Task: estimate the DFT-PBEsol result for a (10-10)-oriented surface of hexagonal GaTi2 (P6_3/mmc) (7.8 Å thick layer).
Answer: mean nearest-neighbor separation 2.577 angstrom, separation of the film's two opposite outermost atomic planes 6.472 angstrom and minimum interatomic distance 2.553 angstrom

Task: estimate the PBE+D3(BJ) result for a sheet of InGaSe2 (P63mc) (3 layers).
Answer: mean nearest-neighbor separation 2.571 angstrom, separation of the outermost nuclei along the surface normal 21.51 angstrom and mean spacing of neighbouring layers 8.194 angstrom

Task: estimate the DFT-PBE result for the neutral V_Ni defect (next to 12 Al) in tetragonal Al11Ni2TaTi2 (P4mm) (periodic cell with 32 atoms).
Answer: mean radial shift ⟨Δr⟩ of the defect's first neighbours (negative if inward) 0.018 angstrom and largest displacement magnitude among host-lattice atoms 0.101 angstrom

Task: estimate the DFT-r2SCAN result for the In_Be defect in orthorhombic BeCd3S2Se2 (Cmm2) (1 out of 4).
Answer: unit-cell parameter a 8.206 angstrom, length of lattice vector b 8.287 angstrom, unit-cell edge length c 5.825 angstrom, ⟨d⟩ from the doped site to its 4 NNs 2.631 angstrom and ΔV_atom/V_atom 4.258 %

Q: What does DFT-PBE give for the neutral Cd_Zn defect in rhombohedral ordered Cd0.5Zn0.5Se0.5Te0.5 (R3m) (relative to the pure elements, supercell of 28 atoms) (remark: doubtful: it includes the strain energy of another functional's geometry)?
A: The defect formation enthalpy ΔH_f is 0.33 eV.

Q: What does DFT-r2SCAN give for the (0001) surface of rhombohedral Sb (R-3m) (11.0 Å film)?
A: The mean nearest-neighbor separation is 2.929 angstrom, the separation of the film's two opposite outermost atomic planes is 9.262 angstrom and the minimum interatomic distance is 2.924 angstrom.

Task: estimate the PW91 result for trigonal C3HfNbTa (P3m1).
Answer: D(E) averaged from about 0.4 eV below to about 0.4 eV above E_F 0.293 states/eV per atom

Q: What does RPBE give for the neutral Al_i defect in rhombohedral ordered Al1.5In0.5O3 (R3) (relative to the pure elements, supercell of 40 atoms) (remark: doubtful: it includes the strain energy of another functional's geometry)?
A: The defect formation enthalpy ΔH_f is 6.51 eV.

Q: What does LAK give for monoclinic ordered NbMoSe2.5S0.5 (Pm)?
A: The computed band gap is 0.00 eV.

Q: What does HSE06@PBE give for a neutral Sn-on-Ge antisite (site 4 of 4) in SnGe4STe4 (Cm) (30-atom cell) (remark: doubtful: the k-points may have missed a band edge, or a crossing of bands)?
A: The computed largest energy gap near the Fermi level is 0.974 eV and the computed E_gap (HOMO-LUMO) is 0.974 eV.

Task: estimate the DFT-PBEsol result for the P_S defect in hexagonal ordered ZnS0.5Se0.5 (P6_3mc) (25% P doping).
Answer: unit-cell parameter a 3.867 angstrom, unit-cell edge length c 12.85 angstrom, ⟨d⟩ from the doped site to its 4 NNs 2.354 angstrom and ΔV_atom/V_atom 0.070 %

Q: What does DFT-PBE give for rutile iridium oxide?
A: The formation energy from the elements is -0.83 eV atom⁻¹.
Experiment gives it a formation enthalpy of -243 kJ/mol (298 K, Barin thermochemical tables).

Q: What does HSE06@PBE give for a (110)-oriented surface of orthorhombic HfS4Sn (Imma) (7.7 Å thick layer)?
A: The ionization potential (IP) is 6.75 eV.

Task: estimate the DFT (LDA) result for a (110)-oriented surface of Heusler Fe2SnTi (8.4 Å thick layer).
Answer: magnetic moment per atom 0.21 μB/atom

Task: estimate the DFT (LDA) result for a (11-20)-oriented surface of α-silver gallium oxide (6.0 Å thick layer).
Answer: computed band gap 0.78 eV
When bulk AgGaO2 (α, R-3m) is measured, the band gap is 2.4 eV.

Task: estimate the PET-OMat-S (machine-learned potential) result for the (0001) surface of Cu3Sn (P63/mmc) (8.6 Å film).
Answer: specific surface energy 0.96 J/m2

Task: estimate the DFT-PBEsol result for orthorhombic ordered Ta0.5Nb0.5P (Imm2).
Answer: computed E_gap (HOMO-LUMO) 0.000 eV

Task: estimate the DFT-PBE result for a neutral As vacancy (site 1 of 5) in In4AlAs5 (Cm) (30-atom cell, from the pure elements) (remark: doubtful).
Answer: defect formation enthalpy ΔH_f 2.61 eV

Q: What does DFT-PBE give for a (001)-oriented surface of cubic MnS2 (manganese disulfide) (Pa-3) (11.0 Å thick layer)?
A: The mean nearest-neighbor separation is 2.253 angstrom, the separation of the film's two opposite outermost atomic planes is 10.01 angstrom and the minimum interatomic distance is 2.233 angstrom.

Q: What does PBE+D3(BJ) give for a sheet of TiSn2Se6 (R-3) (1 layer)?
A: The mean nearest-neighbor separation is 2.623 angstrom, the separation of the outermost nuclei along the surface normal is 3.152 angstrom and the unit-cell parameter a is 6.498 angstrom.

Q: What does DFT-PBE give for Nb2C (P-3m1)?
A: The formation energy from the elements is -0.55 eV atom⁻¹.
When Nb2C (β, hexagonal) is measured, the formation enthalpy is -195.1 kJ/mol (298 K).

Task: estimate the PET-OMAD-S (machine-learned potential) result for the (100) surface of TiPtSiGe (Pmn21) (5.5 Å film).
Answer: specific surface energy 1.61 J/m2

Task: estimate the DFT-PBEsol result for a (100)-oriented surface of orthorhombic CoCuO4 (Cmmm) (9.1 Å thick layer).
Answer: mean nearest-neighbor separation 1.820 angstrom, separation of the film's two opposite outermost atomic planes 8.414 angstrom and minimum interatomic distance 1.701 angstrom

Task: estimate the DFT-PBEsol result for the (11-20) surface of CdZnSSe (P3m1) (6.1 Å film).
Answer: specific surface energy 0.40 J/m2

Q: What does DFT-r2SCAN give for a (100)-oriented surface of orthorhombic TiSiO4 (titanium orthosilicate) (Cmmm) (6.3 Å thick layer)?
A: The conduction band minimum below the vacuum level is 4.53 eV.

Q: What does DFT-PBEsol give for Sn3SiO8 (R-3)?
A: The unit-cell parameter a is 6.907 angstrom and the unit-cell edge length c is 8.818 angstrom.

Task: estimate the optB88-vdW result for a (110)-oriented surface of zinc-blende Si0.5Ge0.5 (F-43m) (7.8 Å slab, dangling bonds saturated with H).
Answer: ionization potential (IP) 4.86 eV

Task: estimate the HSE06@PBE result for monoclinic AlB3N2P2 (Cm).
Answer: computed minimum direct band gap 2.892 eV

Task: estimate the PW91 result for a (100)-oriented surface of orthorhombic Ge2Si (Pmn2_1) (6.0 Å slab, dangling bonds saturated with H).
Answer: ionization potential (IP) 4.75 eV

Task: estimate the PET-MAD-S 1.6 (machine-learned potential) result for Hf3ZrSi4C8 (Cm).
Answer: Voigt–Reuss–Hill shear modulus 58.84 GPa, Hill-averaged Young's modulus 158.7 GPa, maximum phonon frequency at Γ (simulation cell) 867.4 cm^-1, excess enthalpy over a mechanical mixture of Cm HfSiC2 and Cm ZrSiC2 -4.079 meV per atom, Poisson's ratio ν_H in the Hill approximation 0.349 and longitudinal acoustic velocity (polycrystalline average) 6.091 km/s

Q: What does DFT-PBE give for diamond cubic silicon (Fd-3m)?
A: The bulk modulus is 89 GPa.
In the lab, Si (Fd-3m) shows a bulk modulus of 99 GPa (experimental reference value).

Q: What does DFT-PBEsol give for tetragonal GeHfO8Si2 (I-4m2)?
A: The mean atomic volume is 10.1 Å^3/atom.